First-principles data

Q: What does PET-OMat-S (machine-learned potential) give for tetragonal CoIrNi4Zn2C2 (space group I4/mmm, tetragonal)?
A: The V/N is 11 A^3/atom.

Task: estimate the r2SCAN+rVV10 result for rhombohedral Pb2Se3 (space group R-3m, rhombohedral).
Answer: V/N 27 A^3/atom

Q: What does PET-MAD-S 1.6 (machine-learned potential) give for triclinic Cd2Hg4Se3S3 (space group P1, triclinic) (+2% biaxial strain in the (010) plane)?
A: The V/N is 28 A^3/atom.

Q: What does MACE-MPA-0 (machine-learned potential) give for cubic ScAgLiAl (space group F-43m, cubic)?
A: The V/N is 17 A^3/atom.

Q: What does PBEsol give for monoclinic ordered Zr0.8Ti0.2Se (space group C2/m, monoclinic)?
A: The V/N is 20 A^3/atom.

Q: What does MACE-MPA-0 (machine-learned potential) give for In2PbMgCl6 (space group R-3)?
A: The V/N is 30 A^3/atom.

Q: What does r²SCAN give for hexagonal K2Cu (space group P6/mmm, hexagonal)?
A: The V/N is 36 A^3/atom.

Q: What does r²SCAN give for orthorhombic HfScRu (space group Pmmm, orthorhombic) (+1.5% uniaxial strain along [010])?
A: The V/N is 19 A^3/atom.

Task: estimate the PET-MAD-S 1.6 (machine-learned potential) result for Ta5W2 (space group R-3m).
Answer: V/N 17 A^3/atom

Q: What does MEAM (force field) give for monoclinic Fe3Ni (space group P2/m, monoclinic)?
A: The V/N is 12 A^3/atom.

Task: estimate the r²SCAN result for Co7RuNi2 (space group P3m1).
Answer: V/N 11 A^3/atom

Q: What does optB88-vdW give for rhombohedral Sc2SeTe2 (space group R-3m, rhombohedral)?
A: The V/N is 28 A^3/atom.

Task: estimate the OFR2 result for rhombohedral ScYAsSb (space group R3m, rhombohedral).
Answer: V/N 24 A^3/atom

Q: What does rVV10 give for triclinic C14H10N4O4 (space group P-1, triclinic)?
A: The V/N is 10 A^3/atom.
Experimentally, it has a volume of 10.53 Å³/atom (298 K, diffraction).

Q: What does PBEsol give for tetragonal Bi2O2Se (space group I4/mmm, tetragonal)?
A: The V/N is 18 A^3/atom.
Measurements on it find a volume of 18.49 Å³/atom (diffraction).

Task: estimate the BEEF-vdW result for tetragonal La5AgSe8 (space group I-4, tetragonal).
Answer: V/N 27 A^3/atom